Computed values

formula, space group, case, theory, remark, average volume per atom [Å³/atom], expt.
Ag₂HgGeS₂Te₂, Aem2, -, PET-OMat-S (machine-learned potential), -, 28.4, -
MnIrO₄, Pmc2₁, -, r2SCAN+D3(BJ), doubtful, 11.2, -
inverse Heusler Mn₂CuSi, -, -, OFR2, doubtful, 11.4, -
TlCu₂InCl₆, R3̄, "ε_[112̄0] = -1.5%, uniaxial", HSE, -, 28.5, -
ordered AcLu₂O₄I₀.₅Br₀.₅, I4/mmm, -, r²SCAN, -, 18.9, -
MgMnBr6, P312, -, GGA-PBEsol, -, 24.8, -
HgZn₂Te₃, Cm, "chemically ordered, Imm2", GGA-PBEsol, -, 29.8, -
chalcopyrite AgInTe₂, -, +1% equibiaxial strain in (100), CHGNet 0.3.0 (machine-learned potential), -, 35.2, unstrained AgInTe2 (I-42d): volume = 33.02 Å³/atom (diffraction)